Within HSE06+D3(BJ), the point defect Re_In (site 1 of 2) in ε-indium(II) selenide (6.25% Re) (remark: doubtful: the moment doesn't fit the electron count, so bands are partly filled on this k-mesh) is found to have a calculated widest gap near the Fermi level of 0.535 eV, a calculated gap between filled and empty levels of 0.000 eV, a net spin moment of the cell of 1.5 μB and a largest spin moment on one atom of 0.967 μB. Experimentally, undoped InSe (P-6m2) has a band gap of 1.31 eV (4 K, near-band-edge photoluminescence peak). 2H-WTe2 [P63/mmc] was studied in optB88-vdW, where its calculated widest gap near the Fermi level equals 0.828 eV and its calculated gap between filled and empty levels equals 0.828 eV. As measured, WTe2 (1T') has a band gap of 0.06 eV (monolayer, film, epitaxial, approximate, spin-orbit gap, STS and ARPES). Within evGW0@PBEsol, the neutral point defect O_i in Ga3N2P [R3, rhombohedral] (24-atom cell) is found to have a calculated widest gap near the Fermi level of 1.389 eV and a calculated gap between filled and empty levels of 1.389 eV. Within HSE06+D3(BJ), the neutral point defect Br_i in ZrSe2Br2 [P-1, triclinic] (30-atom cell) (remark: doubtful) is found to have a calculated widest gap near the Fermi level of 0.770 eV.